First-principles data

PET-OMat-S (machine-learned potential) run on orthorhombic In₄NSb₃ [Pmm2] finished: lowest ω_opt(Γ) (< 0 if imaginary) = 32.75 1/cm
DSH run on orthorhombic TiGeSi₂O₈ [Immm], (001) in-plane biaxial strain of +0.8% finished: calculated lowest direct bandgap = 4.954 eV
DFT-LDA run on orthorhombic MgVO₃ [Cmcm], (100) in-plane biaxial strain of +0.8% finished: calculated bandgap = 0.7 eV
r²SCAN-L run on CaGaN [P4/mmm] finished: V/N = 16 Å^3/atom [measured: CaGaN (P4/nmm): volume 16.05 Å³/atom (diffraction)]
DFT (r2SCAN) run on tetragonal CaCo₂Ge₂ [I4/mmm] finished: near-Fermi-level density of states (DOS, window half-width ≈ 0.2 eV) = 0.366 states/eV per atom, intraband plasma frequency ωp (isotropic average) = 3.806 eV, unscreened plasma energy in the basal plane = 3.363 eV, ωp ∥ c = 4.565 eV, direction-averaged ρλ = 18.23 10⁻¹⁶ Ω m², in-plane ρ0 × λ (⊥ c) = 21.40 10⁻¹⁶ Ω m²
PBEsol+DMFT run on Ni2AuGa [P4/mmm] finished: max. long-lived d moment (PM state) = 0.085 Bohr magnetons, instantaneous d-shell moment (maximum over sites) = 0.988 Bohr magnetons, effective mass enhancement = 1.478
DFT (PBEsol) run on CuAl2-type CuIn₂ [I4/mcm] finished: mass density = 8.476 g cm⁻³, average nearest-neighbor distance = 2.752 Å, lattice constant a = 6.569 Å, cell parameter along the c axis = 5.324 Å, ⟨dNN⟩ (Cu site, 10-fold coordination) = 2.770 Å
LAK run on orthorhombic HgBe₃S₂Se₂ [Pmm2], (001)-plane biaxial strain: +1.6%, cell clamped out of plane finished: total energy per atom referenced to zero strain = 4.731 meV per atom, mean in-plane stress (negative in compression) = 2.474 GPa